Computed values

$\mathrm{Pd_{Si}}$ in β-Si$_3$N$_4$ (1 in 18) was studied in PBEsol+DMFT, where its maximum dynamically screened moment of a d shell in the paramagnetic state equals 0.387 Bohr magnetons and its max. d-shell μ$_{inst}$ equals 1.135 Bohr magnetons.
Within r2SCAN+D3(BJ), a (100)-oriented surface of CuTaTi in P4/nmm, #129 (8.0 Å film) is found to have a surface formation energy of 2.81 J m⁻².
Within DFT (PBEsol), Zn$_2$HgTe$_3$ in P3m1, #156 is found to have an E$_f$ of -0.31 eV/atom.
A (100)-oriented surface of Sn$_2$AuNi in Pmmn, #59 (7.7 Å film) was studied in DFT (PBEsol), where its electron work function equals 4.43 eV.
Within DFT (r2SCAN), Na2AgAsS4 in Pmn21 is found to have an E$_f$ of -0.64 eV/atom.
Within HSE12s, H$_4$CoO$_2$Br$_2$ in C2/m, #12 is found to have a theoretical electronic gap between occupied and empty levels of 5.105 eV and a largest local spin magnetic moment μ$_{spin}$ of 2.679 Bohr magnetons.
LuCsTe$_2$ in P6$_3$/mmc, #194 was studied in hybrid DFT (HSE06), where its length of lattice vector a equals 4.474 Å, its unit-cell edge length c equals 17.72 Å, its mass density equals 6.085 g/cm3, its mean nearest-neighbor separation equals 3.250 Å and its shortest interatomic distance equals 3.070 Å.
Within MACE-MPA-0+D3(BJ) (machine-learned potential), ordered Mg$_{0.125}$Zn$_{0.5}$Cd$_{0.375}$S$_{0.25}$Se$_{0.25}$Te$_{0.5}$ in P1, #1 is found to have a B$_0$ of 51 GPa.
Neutral $\mathrm{v_{Se}}$ in CoSe in P$\bar{3}$m1, #164 (36-atom cell) was studied in r2SCAN+rVV10 (remark: doubtful), where its avg. 1NN radial relaxation around the defect (+ outward, − inward) equals -0.059 Å and its largest displacement of a host atom equals 0.266 Å.
Within DFT (PBEsol), Ni$_3$Pt$_2$Co$_2$ in P$\bar{1}$, #2 is found to have a DOS within ~0.4 eV of E$_F$ of 1.214 states/eV per atom, a DOS spin polarization near E$_F$ of -53.16 % and a largest local spin magnetic moment μ$_{spin}$ of 1.809 Bohr magnetons.
The (11-20) surface of W2Al in P-3m1 (6.6 Å film) was studied in DFT (PBEsol), where its surface formation energy equals 2.70 J m⁻².
The (010) surface of La6SbTe3S2 in C2/m (19.6 Å film) was studied in hybrid DFT (HSE06), where its theoretical bandgap energy equals 0.00 eV.
Within HSEsol+SOC, the (100) surface of LaCoBN in P4/nmm (5.5 Å film) is found to have a DOS within ~0.2 eV of E$_F$ of 0.218 states/eV per atom.
Within DFT (r2SCAN), $\mathrm{Te_{Cu}}$ in Cu$_2$SrO$_2$ in I4$_1$/amd, #141 (1 in 12) is found to have a unit-cell edge length c of 9.539 Å, an average nearest-neighbor distance at the 2-coordinate dopant site of 2.231 Å and a per-atom volume change ΔV/V$_0$ of 6.348 %.
Experiment gives BaPdSn3 (I4mm) a = 4.879 Å (X-ray powder diffraction). BaPdSn3 in I4mm was studied in DFT (r2SCAN), where its length of lattice vector a equals 4.925 Å, its unit-cell edge length c equals 11.25 Å, its mass density equals 7.300 g/cm3, its mean nearest-neighbor separation equals 2.873 Å and its shortest interatomic distance equals 2.666 Å.
$\mathrm{Ag_{Al}}$ in A15 AlNb$_3$ (1 in 8) was studied in TM (remark: doubtful: it includes the strain energy of another functional's geometry), where its substitution energy E$_{sub}$ equals 1.38 eV.